Calculations on Er3CoSi3 (C2/m) with DFT (r2SCAN) yield a total moment (4f moments not included) of 0.00 μB per formula unit.

With r2SCAN+U, we obtain for tetragonal K2BaUF8 (I-4m2, #119) a mean atoms-in-molecules (AIM) basin volume for K of 18.8 Å3, a mean atoms-in-molecules (AIM) basin volume for Ba of 24.2 Å3, a mean atoms-in-molecules (AIM) basin volume for U of 16.4 Å3 and a mean atoms-in-molecules (AIM) basin volume for F of 15.8 Å3.

With r2SCAN+rVV10, we obtain for orthorhombic Sr5AuAs2O (Cmc21, #36) an electric field gradient (EFG) V_zz at oxygen nuclei of -2.80 ×10²¹ V/m², an O quadrupolar asymmetry parameter η_Q of 0.13, an O quadrupolar coupling constant C_Q (absolute value) of 1.73 MHz and a max. NQR freq. (O) of 0.518 MHz.

Calculations on rhombohedral Mg3HgCl8 (R-3m, #166) with r2SCAN + SOC yield a magnitude of the valence-band spin splitting of 0.00 meV, a valence-band linear Rashba/Dresselhaus spin-splitting coefficient of 0.00 eV Å, a conduction-band spin splitting of 0.00 meV and a linear spin-splitting coefficient of the conduction band of 0.00 eV Å.

Calculations on Li2SrSnO4 (I-42m) with hybrid DFT (HSE06) yield a calculated minimum direct band gap of 4.52 eV, a calculated E_g (with SOC) of 4.50 eV and a calculated direct band gap with SOC of 4.50 eV.

Calculations on PbBeF4 (I41/amd) with DFT (r2SCAN) yield an electron density-of-states effective mass of 6.1 m_e, a 300 K effective density of conduction-band states N_C of 3.8e+20 cm^-3, a gap to the next-higher conduction band of 0.19 eV, an effective mass of holes of 2.7 m_e, a valence-band density-of-states effective mass of 8.0 m_e and an effective density of states in the valence band at 300 K of 5.7e+20 cm^-3.

Measurements on SrCeI4 (C2/c) find a volume of 38.24 Å³/atom (diffraction). With r2SCAN+U, we obtain for monoclinic SrCeI4 (C2/c, #15) an atomic volume of 40 Å³ per atom.

Calculations on D022 TaPd3 (I4/mmm) with DFT (r2SCAN) yield a G of 92.5 GPa, an E-modulus of 245 GPa, a Poisson ratio (ν) of 0.32, a mass density of 13.7 g/cm3, a bulk modulus (K) of 231 GPa and an elastic anisotropy index Aᵁ of 0.73.

With DFT (r2SCAN), we obtain for WB2 (Pmmn) an electron occupation of the 5d subshell per tungsten atom of 4.8, a centroid of the occupied W 5d PDOS (E_F = 0) of -3.62 eV, an electron occupation of the 2p subshell per boron atom of 2.4 and a centroid of the occupied B 2p PDOS (E_F = 0) of -4.74 eV.

Calculations on tetragonal Ca2Rh5B2Bi (P4/mbm, #127) with DFT (r2SCAN) yield a PDOS(E_F) of calcium 3d orbitals per eV per atom of Ca of 0.10, a PDOS(E_F) of rhodium 4d orbitals per eV per atom of Rh of 0.56, a PDOS(E_F) of boron 2p orbitals per eV per atom of B of 0.16, a PDOS(E_F) of bismuth 6s orbitals per eV per atom of Bi of 0.11 and a PDOS(E_F) of bismuth 6p orbitals per eV per atom of Bi of 0.34.

Calculations on triclinic C6H6BBrO2 (P-1, #2) with r2SCAN+rVV10 yield an average partial charge on carbon by Bader partitioning of -0.14 e, an average partial charge on hydrogen by Bader partitioning of 0.26 e, an average partial charge on boron by Bader partitioning of 2.30 e, an average partial charge on oxygen by Bader partitioning of -1.45 e and an average partial charge on bromine by Bader partitioning of -0.10 e.

With DFT (r2SCAN), we obtain for monoclinic SrCu2 (C2/m, #12) an average partial charge on strontium by Bader partitioning of 1.29 e and an average partial charge on copper by Bader partitioning of -0.64 e.

Calculations on tetragonal RbAu4In2 (I4/mcm, #140) with DFT (r2SCAN) yield a DOS(E_F) (with SOC) of 0.27 per eV per atom.

With DFT (r2SCAN), we obtain for Sr2Cu4Ga3Al (P-4m2) an absorption cross section per unit volume of a small sphere in water from 400 to 700 nm of 29 μm²/μm³ and an absorption cross section per unit volume of a small sphere in water from 700 to 1350 nm of 4.5 μm²/μm³.

Calculations on Pt5Ga2Al (Pbam) with DFT (r2SCAN) yield an intraband plasma frequency of 3.80 eV, a root-mean-square Fermi velocity of 5.47 ×10⁵ m/s, a figure of merit ρ_0λ of 20.2 ×10⁻¹⁶ Ω m², a min. plasma freq. of 3.32 eV, a Drude plasma energy (maximum over directions) of 4.53 eV and a resistivity–mean free path product along the best axis of 15.6 ×10⁻¹⁶ Ω m².

Calculations on tetragonal Cs2SnI5Cl (I4mm, #107) with r2SCAN+rVV10 yield a splitting of the top two valence bands of 0.03 eV.